With r2SCAN+rVV10 shifted to the HSE06 gap, we obtain for ordered CdSe0.5S0.5 (space group #122) a long-wavelength refractive index of 2.39, a high-frequency relative permittivity of 5.73, a n(589 nm) of 2.64, a static electronic birefringence of 0.001, a Δn at 589 nm of 0.004 and a threshold energy for direct absorption of 1 per micrometer of 1.83 eV. In the lab, CdSe0.5S0.5 (alloy, P63mc) shows a refractive index of 2.35 (film, transmission).
Calculations on Rb2Ge4O7 (space group #164) with r2SCAN meta-GGA yield a shear modulus G of 30.5 GPa, a Young's modulus (Y) of 77.3 GPa, a negative ratio of transverse to axial strain of 0.27, a D_calc of 4.26 g/cc, a bulk modulus of 48.4 GPa and a universal elastic anisotropy index of 1.7.
Calculations on VFeRuGa (space group F-43m) with r2SCAN meta-GGA yield an ωp of 1.12 eV, a r.m.s. Fermi speed of 2.68 ×10⁵ m/s and a ρ·λ of 106 ×10⁻¹⁶ Ω m².
With r2SCAN+rVV10 shifted to the HSE06 gap, we obtain for C13H12Cl2O6Zn (space group #2) a threshold energy for direct absorption of 1 per micrometer of 3.45 eV, a calculated absorption threshold measured from the band-gap energy of 0.06 eV, a threshold energy for direct absorption of 10 per micrometer of 3.74 eV, a direct-transition absorption coefficient α(589 nm) of 0.00 per μm and an ideal solar cell efficiency for a 0.5 μm thick absorber with direct absorption only of 1.4 %.
Calculations on Sc2TaIr9 (space group #123) with r2SCAN meta-GGA yield a calculated SOC-corrected band gap of 0.00 eV.
With r2SCAN meta-GGA, we obtain for Y2Cr4Ge3C3 (space group #15) a volume of 13.8 Å^3/atom.
Calculations on PaCoGeH (space group #187) with r2SCAN meta-GGA yield a reflectance at a wavelength of 450 nm of 49 %, a reflectance at a wavelength of 550 nm of 52 %, a reflectance at a wavelength of 633 nm of 56 % and a reflectance at a wavelength of 650 nm of 56 %.
Calculations on Sr4CrRuO8 (space group #65) with r2SCAN+U yield an electron effective mass mn* (density of states) of 3.0 m0, a CB effective density of states at 300 K of 1.3e+20 cm^-3, a splitting between the lowest CB and the next like-spin CB of 0.01 eV, an energy of the opposite-spin conduction band minimum above the CBM of 1.26 eV, a valence-band hole effective mass of 2.5 m0 and a m*_DOS,h of 4.0 m0.
Calculations on CrB-type ThIr with r2SCAN meta-GGA yield an average Th Bader charge of 1.70 e and an average Ir Bader charge of -1.70 e.
Calculations on MnIr4Al3 (space group #139) with r2SCAN meta-GGA yield a slope of ln(magnetic moment) vs. ln(volume) of 0.39 and a bulk modulus of 242 GPa.
With r2SCAN meta-GGA, we obtain for LaSc2Pt2 (space group #139) a bare Drude plasma energy of 3.53 eV, a smallest eigenvalue of the unscreened plasma frequency tensor of 3.21 eV, an energy of the lowest-lying plasmon of 11.63 eV, a plasmonic figure of merit −ε′/ε″ at 633 nm of 0.32, a total solar absorptance of an opaque surface of 43 % and a visible light transmittance of a 10 nm film of 34 %.
With HSE06 hybrid DFT, we obtain for FrRh(SO4)2 (space group #2) a calculated band gap of 3.60 eV.
Calculations on Ca2Zn10Al (space group #58) with r2SCAN meta-GGA yield an average Ca Bader charge of 1.38 e, an average Zn Bader charge of -0.38 e and an average Al Bader charge of 1.06 e.
With r2SCAN meta-GGA, we obtain for La2YRu (space group Pnma) a PDOS(EF) of lanthanum 5d orbitals per eV per atom of La of 0.88, a PDOS(EF) of lanthanum 4f orbitals per eV per atom of La of 0.091, a PDOS(EF) of yttrium 4d orbitals per eV per atom of Y of 1.01 and a PDOS(EF) of ruthenium 4d orbitals per eV per atom of Ru of 0.42.
Calculations on LaCoGa (space group #14) with r2SCAN meta-GGA yield an average interband ε₂ between 800 and 2500 nm of 28.
With r2SCAN meta-GGA, we obtain for Hf2RuPt (space group #63) a real relative permittivity (n² − k²) at 633 nm of 5.5 and an imaginary part of the dielectric function at 633 nm of 25.